Computed values

At the r2SCAN level, intermetallic Ti₂MoCu in #225 shows an E_f of -0.11 eV/atom. At the r²SCAN+rVV10 level, hexagonal samarium phosphate shows an E_f of -3.28 eV/atom. As measured, SmPO4 (monazite, P21/c) has a formation enthalpy of -1966 kJ/mol (powder, 298.15 K, high temperature drop solution calorimetry). At the r2SCAN level, intermetallic WNi₆Al in #123 shows an E_f of -0.23 eV/atom. According to r2SCAN, intermetallic Sc₄NiBi₂ in #140 has an E_f of -0.64 eV/atom. At the r2SCAN level, michenerite (BiPdTe) shows an E_f of -0.35 eV/atom. According to r2SCAN, AgZnGaSe₃ (silver zinc gallium selenide) in #9 has an E_f of -0.63 eV/atom. According to HSE06, barium zinc tantalate (Ba₃ZnTa₂O₉) in #164 has an E_f of -2.92 eV/atom. At the r²SCAN+rVV10 level, AgCd₂GaS₂Se₂ in #8 shows an E_f of -0.59 eV/atom.